According to HSE06, mercury indium selenide (HgIn2Se3) (P3m1, no. 156) has a computed energy band gap of 0.0 eV. At the r2SCAN+rVV10 level, tin thiohypodiphosphate (R-3, no. 148) shows a ρ of 3.39 g/cm^3, an energy relative to competing phases of 65 meV per atom and a cohesive energy of 3.61 eV atom⁻¹. Experiment gives Sn2P2S6 (monoclinic, second modification) a density of 3.57 g/cm³ (X-ray density). At the r2SCANh level, lanthanum silver oxide (LaAgO2) (R-3m, no. 166) shows a net magnetic moment μ of 0.0 μB per atom. According to r²SCAN, TlAuO2 (R-3m) has a dω/dP of the highest-frequency Γ-point mode of 6.66 cm⁻¹ per GPa, a Grüneisen parameter γ of the highest Γ-point mode of 1.18, a pressure-induced shift rate of the highest-frequency Raman peak of 6.66 cm⁻¹ per GPa, a smallest zone-centre mode Grüneisen parameter γi (ω > 50 cm⁻¹) of 0.40, a bulk modulus under hydrostatic pressure of 100 GPa and a highest Γ-point phonon frequency without LO–TO splitting of 563 1/cm. At the PBEsol level, a vanadium(321) slab (Im-3m, no. 229) shows a workfunction of 4.3 eV. Experimentally, V (bcc, Im-3m) has a work function of 4.09 eV (thermal work function). At the r²SCAN level, O3-type Na3BiNi2O6 shows a ρ of 6.04 g/cm^3, an energy relative to competing phases of -11 meV per atom and a cohesive energy of 4.09 eV atom⁻¹. According to HSE06, Ca8Ti7GeO24 (I4/m, no. 87) has a mean atomic volume of 11 A^3/atom. According to HSE06, neodymium thulium sulfide (NdTm3S6) (P2_1/m, no. 11) (remark: 4f levels left out) has a computed energy band gap of 1.4 eV. According to rev-vdW-DF2, Y4C2Cl (R-3m, no. 166) has a sliding energy barrier of 7.55 meV/Å² and a barrier height for layer gliding (at the higher-barrier gap where there are two) of 7.55 meV/Å². At the r2SCAN+rVV10 level, cesium mercury fluoride (Cs2HgF4) (I4/mmm, no. 139) shows a net magnetic moment μ of 0.0 μB per atom. At the r²SCAN level, scandium bismuth oxide (Sc4Bi2O) (I4/mmm, no. 139) shows a bulk modulus of 80 GPa. According to r²SCAN, the (0001) surface of Hf2Ti3Ge3 (P63/mcm) has a surface energy of 1.7 J/m^2. According to r2SCAN+rVV10, potassium sodium hexafluorosilicate (Pnma, no. 62) has a mean atomic volume of 13 A^3/atom. Experimentally, it has a volume of 13.94 Å³/atom (diffraction). According to r2SCAN+rVV10, an intermetallic Hf2NbIn(001) slab (Cmcm, no. 63) has a surface energy of 2.1 J/m^2. At the the study of doping limits (r2SCAN+rVV10, against HSE06's band edges) level, Cu2BeGeS4 (I-4) shows a p-type dopability limit above the valence band edge of 0.07 eV and an n-type pinning energy below the CBM of 1.04 eV. At the r²SCAN level, platinum copper germanide (Pt2Cu5Ge) (Pbam, no. 55) shows a formation energy from the elements of -0.2 eV atom⁻¹. At the r²SCAN level, the (110) surface of Ag2HgSnTeSe3 (Cm) shows a surface energy of 0.2 J/m^2. According to r²SCAN, ordered In0.5GaAl0.5O3 (P-1, no. 2) has a mean atomic volume of 11 A^3/atom. According to r²SCAN, the (01-12) surface of Y5Hf3N8 (R-3m) has a surface energy of 1.4 J/m^2. At the r²SCAN level, intermetallic CaY5Ag6 (Cmmm, no. 65) shows a formation energy from the elements of -0.3 eV atom⁻¹. At the HSEsol level, Cs16LiAg7Nd8Br48 (Fm-3m, no. 225) shows a formation energy from the elements of -1.8 eV atom⁻¹. At the a hydrogen-like model (on r2SCAN+rVV10's band mass) level, Mg on Sc's site in BaSc2Te4 (Pnma) (remark: a hydrogen-like estimate) shows a min(ET − EV, EC − ET) for the deepest defect level of 0.02 eV and an acceptor CTL w.r.t. VBM of 0.02 eV. According to r²SCAN, a silver zinc tin sulfide(001) slab (I-42m, no. 121) has a surface energy of 0.4 J/m^2. According to r²SCAN, intermetallic MgNi2Ga (Fm-3m, no. 225) (no spin) has a ρ of 7.01 g/cm^3, a cohesive energy of 3.77 eV atom⁻¹ and an electronic DOS g(EF) of 0.559 per eV per atom. According to DD-r2SCANH with spin-orbit coupling, BiMg2O2(AsO4) (Cmcm, no. 63) has a computed energy band gap of 5.8 eV. At the r²SCAN level, V18Ga6C12O (P-62m) (no spin) shows a ρ of 6.23 g/cm^3, a cohesive energy of 5.85 eV atom⁻¹ and an electronic DOS g(EF) of 0.568 per eV per atom. At the r2SCAN+rVV10 level, iron rhodium selenide (FeRh2Se4) (C2/m, no. 12) shows a formation energy from the elements of -0.4 eV atom⁻¹. At the r²SCAN level, Zr21Nb7C28N (P1, no. 1) (no spin) shows a formation energy from the elements of -0.9 eV atom⁻¹. According to r²SCAN, intermetallic MoAl (P4/nmm, no. 129) has a net magnetic moment μ of 0.0 μB per atom. At the r²SCAN level, rhombohedral antimony telluride (R-3m, no. 166) shows a net magnetic moment μ of 0.0 μB per atom. At the r²SCAN level, silver zinc indium sulfide (Ag2ZnIn2S5) (C222_1, no. 20) shows a formation energy from the elements of -0.6 eV atom⁻¹. At the r²SCAN level, a Ti5GeSi2(102) slab (I4/mcm, no. 140) shows a workfunction of 4.0 eV.